compound; symmetry; lab value; method; result
RhSn2; I4/mcm; a = 6.398, c = 5.643 Å (CuAl2 type (C16), high-temperature modification, X-ray diffraction); r2SCAN+D3; "a-axis length 6.402 Å; unit cell dimension c 5.675 Å"
CsHoZnTe3; Cmcm; a = 4.376, b = 16.721, c = 11.582 Å (153 K, X-ray diffraction, on the paper's own axes); HSE06+D3; "a-axis length 4.307 Å; lattice parameter b 16.330 Å; unit cell dimension c 11.409 Å"